formula & symmetry & case & theory & remark & result & expt. \\
\hline
Ba2OsBiO6 & R-3 & - & DFT-r2SCAN & not the ground state; without LO-TO splitting & ω$_{max}$(Γ) 734 cm-1 & - \\
LaZnPO & #166 & - & AM05 & - & calculated band-gap energy 1.2 eV & LaZnPO (P4/nmm): band gap = 1.5 eV (approximate) \\
In5AlSb5As & P3m1 & - & DFT-r2SCAN & - & lowest zone-centre optic mode frequency (negative when imaginary) 24.57 cm-1; direction-averaged lattice contribution to the thermal conductivity at 300 K 11.23 W m-1 K-1; 300 K lattice thermal conductivity (LTC) transverse to the c axis 12.36 W m-1 K-1; mean κ$_{lat}$ of the monoisotopic crystal at T = 300 K 11.30 W m-1 K-1 & - \\
GeZr$_{3}$C$_{3}$Sn & #38 & on the lattice of GeTa3C3Sn & PET-MAD-S 1.6 (machine-learned potential) & - & lowest zone-centre optic mode frequency (negative when imaginary) 51.69 cm-1 & - \\
Mg$_{2}$CdC$_{3}$N$_{6}$ & #12 & - & mBJ & - & direction-averaged hole mass m$_{h}$ (harmonic mean) 1.233 mₑ & - \\
InGa$_{2}$As$_{3}$ & #36 & - & PET-MAD-S 1.6 (machine-learned potential) & - & direction-averaged lattice contribution to the thermal conductivity at 300 K 16.86 W m-1 K-1; mean κ$_{lat}$ of the monoisotopic crystal at T = 300 K 16.98 W m-1 K-1 & - \\
ScZr$_{5}$ & #189 & - & DFT-PBEsol & - & density of states N(E) averaged over approximately E$_{F}$ ± 0.2 eV 0.742 states/eV per atom; arithmetic mean of the Voigt and Reuss shear moduli 44.08 GPa; Young's modulus (Voigt–Reuss–Hill average) 114.0 GPa; C11 153.6 GPa; C12 51.41 GPa; C13 63.49 GPa & - \\
V2Ru & P-3m1 & - & DFT-HSE06 & - & C33 390.9 GPa; C44 157.7 GPa; Hill-averaged Poisson ratio 0.305; aggregate compressional wave velocity V$_{P}$ 7.053 km s⁻¹; v$_{t}$ (polycrystal) 3.733 km s⁻¹; Debye temperature from elastic constants 528.6 K & - \\
Mg$_{2}$Cd$_{2}$HgTe$_{5}$ & #160 & - & DFT-PBEsol & without LO-TO splitting & ω$_{max}$(Γ) 269 cm-1 & - \\
In$_{2}$Al$_{2}$P$_{3}$As & #115 & on the lattice of In2Ga2P3As & DFT-HSE06 & - & calculated band-gap energy 1.9 eV & - \\
chalcopyrite ZGP & - & -1% biaxial strain in the (110) plane & DFT-PBEsol & without LO-TO splitting & ω$_{max}$(Γ) 394 cm-1 & unstrained ZnGeP2 (I-42d): highest zone-centre phonon = 399 cm⁻¹ (optical phonon spectroscopy) \\
CuInSiS$_{4}$ & #82 & +1% biaxial strain in the (001) plane & r2SCAN+D4 & - & volume 22 Å^3/atom & - \\
TiNiCuSi$_{2}$ & #119 & - & DFT-PBEsol & - & (ρλ)_ab 13.33 10⁻¹⁶ Ω m²; c-axis resistivity scaling figure of merit (ρ$_{0λ}$) 14.45 10⁻¹⁶ Ω m²; Hill-averaged Poisson ratio 0.323; aggregate compressional wave velocity V$_{P}$ 6.686 km s⁻¹; v$_{t}$ (polycrystal) 3.421 km s⁻¹; Debye temperature from elastic constants 486.5 K & - \\
L12 Fe$_{3}$Ge & - & - & DFT-PBEsol & - & volume 12 Å^3/atom & Fe3Ge (P63/mmc): volume = 12.21 Å³/atom (diffraction) \\
BaLaZn2Ge2 & P-3m1 & on the lattice of BaLaZn2Si2 & DFT-PBEsol & - & c-axis resistivity scaling figure of merit (ρ$_{0λ}$) 47.45 10⁻¹⁶ Ω m² & - \\
Zr2PdAl3 & R-3m & - & DFT-HSE06 & without LO-TO splitting & ω$_{max}$(Γ) 450 cm-1 & - \\